Simulation summary

Crystal, Space group, Case, Functional, Result, experimental value
MgMnS2, C2/m, +2.25% shear strain between [001] and [010], LDA, magnetic moment 0.0 μ_B/atom, -
ordered W0.5Mo0.5S2, P-6m2, +2% biaxial strain in the (0001) plane, PET-OMat-S+D3(BJ) (machine-learned potential), volume 18 Å³ per atom, -
V2CN, P4/mmm, -2.4% biaxial strain in the (110) plane, LDA, mean density of states in a window of roughly ±0.2 eV centred on EF 0.585 states/eV per atom; average vF 5.009 10⁵ m/s; E_strain 26.82 meV/atom; average in-plane stress (tensile positive) -23.06 GPa, -
Bi2RuFeO6, R3, -2% biaxial strain in the (11-20) plane, PBEsol, computed VBM–CBM gap 0.0 eV, -
NiBi2Te4, -, sheet, r2SCAN, mean density of states in a window of roughly ±0.2 eV centred on EF 0.836 states/eV per atom, -
Ta2O5, Pmmn, -1% biaxial strain in the (010) plane, PBE, volume 14 Å³ per atom, unstrained Ta2O5 (Pmmm): volume = 12.73 Å³/atom (diffraction)
IrS2, Pa-3, -, PBE, computed VBM–CBM gap 0.0 eV, "IrS2 (Pnma): optical gap = 0.9 eV (300 K, direct)"
VPt2Si3, Pmc2_1, +3% biaxial strain in the (001) plane, MACE-MPA-0 (machine-learned potential), volume 15 Å³ per atom, -